DFT results

We ran DFT-PBEsol on Ba<sub>2</sub>TiPbO<sub>6</sub> (P4/mmm) and found that its V/N is 14.2 Å³/atom.
We ran MACE-MPA-0 (machine-learned potential) on FeMoSi<sub>2</sub> (P2<sub>1</sub>) (+2% equibiaxial strain in (001)) and found that its V/N is 13.3 Å³/atom.
We ran MACE-MPA-0 (machine-learned potential) on W<sub>2</sub>MoN<sub>3</sub> (Amm2) (-3% equibiaxial strain in (010)) and found that its V/N is 9.5 Å³/atom.
We ran PET-MAD-S 1.6+D3(BJ) (machine-learned potential) on ordered Sn<sub>0.5</sub>Ge<sub>0.5</sub>S<sub>0.5</sub>Se<sub>1.5</sub> (P3m1) and found that its V/N is 23.7 Å³/atom.
We ran DFT-r2SCAN on InGa3AlP5 (R3m) (+0.75% biaxial strain in the (0001) plane) and found that its V/N is 21.6 Å³/atom.
In the lab, C (Fd-3m) shows a volume of 5.67 Å³/atom (313 K, diffraction). We ran optB88-vdW on C (Fd-3m) and found that its V/N is 5.7 Å³/atom.
When Ta3W2Pt5 (P4/mmm) (-1.5% biaxial strain in the (001) plane) is calculated with PET-OMAD-S (machine-learned potential), the V/N is 15.2 Å³/atom.
When ordered Sn<sub>0.4</sub>Si<sub>0.6</sub> (Imm2) (+1% equibiaxial strain in (100)) is calculated with DFT (LDA), the V/N is 25.4 Å³/atom.
As measured, LiIrGa2 (Fm-3m) has a volume of 13.53 Å³/atom (diffraction). When full-Heusler LiIrGa<sub>2</sub> is calculated with DFT-PBEsol, the V/N is 13.6 Å³/atom.
We ran DFT-PBEsol on FePdNi (Imm2) (uniaxially strained by -1% along [010]) and found that its V/N is 12.2 Å³/atom.
We ran DFT-PBEsol on Ti<sub>2</sub>VMoN<sub>2</sub> (Imm2) (uniaxially strained by -1% along [010]) and found that its V/N is 11.7 Å³/atom.
When RuS2 (Pa-3) is measured, the volume is 14.72 Å³/atom (diffraction). We ran PET-OMat-S (machine-learned potential) on pyrite-type RuS2 (Pa-3) and found that its V/N is 15.0 Å³/atom.